Within PBE+SOC, hexagonal Al<sub>3</sub>Ga<sub>3</sub>Pd<sub>4</sub>La<sub>2</sub> (P6/mmm, hexagonal) is found to have a N(E) within ~0.4 eV of E<sub>F</sub> of 0.438 states/eV per atom.

Within PBE+D3(BJ), HfZr2TaSe8 (P2/m) (-3.6% uniaxial strain along [001], other dimensions held) is found to have a N(E) within ~0.4 eV of E<sub>F</sub> of 0.289 states/eV per atom, a strain energy per atom of 6.421 meV per atom and an axial stress under uniaxial loading (tensile positive) of -2.602 GPa.

monoclinic Nb<sub>2</sub>TiN<sub>3</sub> (C2/m, monoclinic) (Immm atomic arrangement) was studied in DFT (r2SCAN), where its N(E) within ~0.4 eV of E<sub>F</sub> equals 0.416 states/eV per atom and its total-energy difference E − E(ordered C2/m) equals 5.980 meV per atom.

orthorhombic V<sub>2</sub>WHfO<sub>8</sub> (Cmmm, orthorhombic) (antiferromagnetic order between adjacent (110) planes) was studied in DFT-LDA, where its N(E) within ~0.4 eV of E<sub>F</sub> equals 0.553 states/eV per atom and its largest on-site spin moment equals 1.457 μ_B.

Within DFT (PBEsol), monoclinic Sn<sub>6</sub>SiC<sub>5</sub> (Cm, monoclinic) (pressurized to 4 GPa) is found to have a N(E) within ~0.4 eV of E<sub>F</sub> of 0.268 states/eV per atom.

Within rev-vdW-DF2, trigonal Ge<sub>2</sub>SbGaTe<sub>5</sub> (P3m1, trigonal) (P3m1 ordered phase, 10% dissimilar pairs) is found to have a N(E) within ~0.4 eV of E<sub>F</sub> of 0.349 states/eV per atom and an energy relative to the P3m1 ordering with 20% unlike pairs of 8.056 meV per atom.

Within PBE+D3(BJ), hexagonal SbB<sub>5</sub>N<sub>6</sub> (P-6m2, hexagonal) is found to have a N(E) within ~0.4 eV of E<sub>F</sub> of 0.156 states/eV per atom.

cubic Ga<sub>3</sub>O<sub>4</sub> (Fd-3m, cubic) was studied in DFT (PBEsol), where its N(E) within ~0.4 eV of E<sub>F</sub> equals 0.204 states/eV per atom.

cubic Pt<sub>3</sub>Sb<sub>2</sub>Se<sub>2</sub> (I2<sub>1</sub>3, cubic) was studied in RPBE, where its N(E) within ~0.4 eV of E<sub>F</sub> equals 0.301 states/eV per atom.

Within revPBE, Ba2LaRu3O9 (P-3m1) is found to have a N(E) within ~0.4 eV of E<sub>F</sub> of 0.568 states/eV per atom, a spin polarization near the Fermi level of -21.83 % and a largest on-site spin moment of 0.967 μ_B.

Within DFT-LDA, orthorhombic Ni<sub>6</sub>FeMn (Cmmm, orthorhombic) is found to have a N(E) within ~0.4 eV of E<sub>F</sub> of 0.991 states/eV per atom, a spin polarization near the Fermi level of -12.47 % and a largest on-site spin moment of 3.013 μ_B.

Experiment gives FeO (Fm-3m) an ordered moment of 4.03 μB (for Fe, for the composition Fe₀.₉₉O, at 8 K, by neutron diffraction, on a powder). Within revPBE, tetragonal iron(II) oxide (I-4m2, tetragonal) (pressurized to 4.5 GPa) is found to have a N(E) within ~0.4 eV of E<sub>F</sub> of 1.069 states/eV per atom and a largest on-site spin moment of 2.745 μ_B.

monoclinic Ni<sub>8</sub>PdPtFe<sub>2</sub> (Pm, monoclinic) (-3% strain applied along the [001] axis) was studied in DFT (PBE), where its N(E) within ~0.4 eV of E<sub>F</sub> equals 1.087 states/eV per atom, its spin polarization near the Fermi level equals -55.37 %, its largest on-site spin moment equals 2.942 μ_B, its strain energy per atom equals 6.047 meV per atom and its axial stress under uniaxial loading (tensile positive) equals -5.095 GPa.

Within PBE+D3(BJ), orthorhombic ReVMo<sub>2</sub>S<sub>8</sub> (Pmm2, orthorhombic) (+3% (010) biaxial strain, out-of-plane dimension fixed) is found to have a N(E) within ~0.4 eV of E<sub>F</sub> of 0.396 states/eV per atom, a strain energy per atom of 20.23 meV per atom and a mean in-plane stress σ<sub>∥</sub> (positive = tensile) of 6.445 GPa.

Within DFT (PBE), tetragonal Cu<sub>3</sub>Fe (P4/mmm, tetragonal) (ε<sub>biax</sub> = +2.4% in the (001) plane) is found to have a N(E) within ~0.4 eV of E<sub>F</sub> of 1.059 states/eV per atom and a largest on-site spin moment of 2.715 μ_B.

Within DFT (r2SCAN), tetragonal Ga<sub>3</sub>Co (P4<sub>2</sub>/mnm, tetragonal) (-0.5% strain applied along the [001] axis) (remark: doubtful: the average over energy may be far from the value at the Fermi level itself, and can even change the other way) is found to have a N(E) within ~0.4 eV of E<sub>F</sub> of 0.307 states/eV per atom.

orthorhombic BiLa<sub>4</sub>Sb (Cmmm, orthorhombic) was studied in AM05, where its N(E) within ~0.4 eV of E<sub>F</sub> equals 1.169 states/eV per atom.

Within DFT-LDA, orthorhombic Pb<sub>2</sub>AlZr (Pmma, orthorhombic) is found to have a N(E) within ~0.4 eV of E<sub>F</sub> of 0.624 states/eV per atom.

orthorhombic Al<sub>9</sub>Ta<sub>2</sub>Ti (Fmmm, orthorhombic) (ε<sub>biax</sub> = +0.5% in the (001) plane) was studied in DFT (r2SCAN), where its N(E) within ~0.4 eV of E<sub>F</sub> equals 0.249 states/eV per atom, its strain energy per atom equals 0.830 meV per atom and its mean in-plane stress σ<sub>∥</sub> (positive = tensile) equals 1.698 GPa.

hexagonal Co<sub>6</sub>ZrGe<sub>3</sub>Si<sub>3</sub> (P-6m2, hexagonal) (+1.6% strain applied along the [1-100] axis) was studied in DFT (PBEsol), where its N(E) within ~0.4 eV of E<sub>F</sub> equals 0.697 states/eV per atom, its strain energy per atom equals 2.768 meV per atom and its axial stress under uniaxial loading (tensile positive) equals 4.647 GPa.

Within TPSS, trigonal Al<sub>3</sub>B<sub>3</sub>N<sub>5</sub>Sb (P3m1, trigonal) is found to have a N(E) within ~0.4 eV of E<sub>F</sub> of 0.122 states/eV per atom.

Within DFT (PBEsol), orthorhombic Ti<sub>2</sub>VHfO<sub>8</sub> (Cmmm, orthorhombic) (+0.8% strain applied along the [100] axis) (remark: doubtful) is found to have a N(E) within ~0.4 eV of E<sub>F</sub> of 0.276 states/eV per atom and a spin polarization near the Fermi level of 89.93 %.

Within DFT-LDA, orthorhombic SnNiCe (Pnma, orthorhombic) (input geometry: Pna21, No. 33) is found to have a N(E) within ~0.4 eV of E<sub>F</sub> of 2.127 states/eV per atom.

tetragonal NiCo<sub>3</sub>Si<sub>8</sub> (I4/mmm, tetragonal) (+0.75% strain applied along the [110] axis) was studied in DFT (PBE), where its N(E) within ~0.4 eV of E<sub>F</sub> equals 0.279 states/eV per atom, its strain energy per atom equals 0.481 meV per atom and its axial stress under uniaxial loading (tensile positive) equals 1.435 GPa.

tetragonal Co<sub>8</sub>Ta<sub>3</sub>Ti (P-4m2, tetragonal) was studied in DFT (PBEsol), where its N(E) within ~0.4 eV of E<sub>F</sub> equals 1.398 states/eV per atom, its spin polarization near the Fermi level equals -10.45 % and its largest on-site spin moment equals 0.322 μ_B.

hexagonal Co<sub>4</sub>NbTa (P-6m2, hexagonal) (moments aligned ferromagnetically) was studied in DFT (r2SCAN), where its N(E) within ~0.4 eV of E<sub>F</sub> equals 1.302 states/eV per atom, its spin polarization near the Fermi level equals -12.49 % and its largest on-site spin moment equals 1.463 μ_B.

Ti2PtNiSi2 (P21/m) was studied in DFT (PBE), where its N(E) within ~0.4 eV of E<sub>F</sub> equals 0.509 states/eV per atom.

Within DFT (PBE), trigonal Sn<sub>2</sub>Si<sub>4</sub>C<sub>3</sub>Ge<sub>3</sub> (P3m1, trigonal) is found to have a N(E) within ~0.4 eV of E<sub>F</sub> of 0.175 states/eV per atom.

cubic PtBaSi (P2<sub>1</sub>3, cubic) was studied in DFT (PBE), where its N(E) within ~0.4 eV of E<sub>F</sub> equals 0.281 states/eV per atom.

monoclinic Al<sub>8</sub>Mo<sub>3</sub> (C2/m, monoclinic) (-3% strain applied along the [010] axis) was studied in DFT (PBEsol), where its N(E) within ~0.4 eV of E<sub>F</sub> equals 0.241 states/eV per atom, its strain energy per atom equals 8.552 meV per atom and its axial stress under uniaxial loading (tensile positive) equals -6.091 GPa.

Within DFT (r2SCAN), trigonal MoZrN<sub>2</sub> (P3m1, trigonal) is found to have a N(E) within ~0.4 eV of E<sub>F</sub> of 0.406 states/eV per atom.

tetragonal Ni<sub>5</sub>Pd<sub>4</sub>Fe<sub>2</sub>Mn (P4mm, tetragonal) (ε<sub>biax</sub> = -1.2% in the (110) plane) was studied in DFT (PBEsol), where its N(E) within ~0.4 eV of E<sub>F</sub> equals 0.847 states/eV per atom, its spin polarization near the Fermi level equals -41.02 %, its largest on-site spin moment equals 3.472 μ_B, its strain energy per atom equals 4.182 meV per atom and its mean in-plane stress σ<sub>∥</sub> (positive = tensile) equals -4.587 GPa.